Simulation summary

MACE-MPA-0 (machine-learned potential) run on GeSn3O8 (R3m) finished: atomic volume = 28 Å³/atom
rev-vdW-DF2 run on PbSe (Pm-3m) finished: ΔH_f = -0.4 eV/atom [measured: PbSe (Fm-3m): formation enthalpy -102.9 kJ/mol (298 K)]
Tersoff (force field) run on ordered Ge0.625Si0.375 (Cm), -3% biaxial strain in the (001) plane finished: atomic volume = 21 Å³/atom
PBEsol+D3(BJ) run on CdCl2 (R-3m) finished: calculated bandgap energy = 3.3 eV [measured: band gap 6.4 eV (single crystal, near-normal-incidence reflectance)]
GGA-PBEsol run on InGa2P3 (I-4m2) finished: lattice parameter a = 3.938 Å, cell length c = 16.83 Å, ρ = 4.417 g/cm³, mean nearest-neighbour (NN) spacing = 2.394 Å, shortest bond length from Ga to its first coordination sphere = 2.368 Å, first-shell Ga bond distance (max.) = 2.377 Å
GGA-PBEsol run on SiWO4 (Cmmm) finished: DOS near E_F (about ±0.2 eV) = 0.232 states/eV per atom
r²SCAN run on PbZnSSe (P4/mmm) finished: atomic volume = 23 Å³/atom
rev-vdW-DF2 run on SrTiO3 (R3m), +0.75% biaxial strain in the (11-20) plane finished: calculated bandgap energy = 2.0 eV [measured: unstrained SrTiO3 (perovskite, Pm-3m): band gap 3.3 eV]
LDA run on rhombohedral perovskite KNbO3, -1% biaxial strain in the (0001) plane (remark: doubtful: the result may have an error that comes from the set-up or the analysis) finished: hole effective mass (harmonic mean over directions) = 1.415 m0
r²SCAN run on Hf2NbN2 (R3m) finished: DOS near E_F (about ±0.2 eV) = 0.354 states/eV per atom
PBE0@PBE run on Ga5AlP3As3 (Pm) finished: calculated lowest direct bandgap = 2.427 eV
PET-OMat-S (machine-learned potential) run on ordered In0.8Ga0.2P0.4Sb0.6 (R3m), +0.8% uniaxial strain along [0001] finished: atomic volume = 31 Å³/atom
GGA-PBEsol run on SnSi11 (C222), -1.6% biaxial strain in the (001) plane finished: DOS near E_F (about ±0.4 eV) = 0.364 states/eV per atom, direction-averaged in-plane stress σ_ip (positive for tension) = -3.571 GPa
r²SCAN run on Pd2NiAg (F-43m), at 10 GPa finished: total magnetic moment per atom = 0.3 Bohr magnetons per atom
Stillinger-Weber (force field) run on CdZn3S3Se (P3m1), +1.5% biaxial strain in the (0001) plane (remark: without LO-TO splitting) finished: highest-frequency Γ mode without LO–TO splitting = 446 1/cm
GGA-PBE run on GaB2N2As (P3m1) finished: DOS near E_F (about ±0.2 eV) = 0.040 states/eV per atom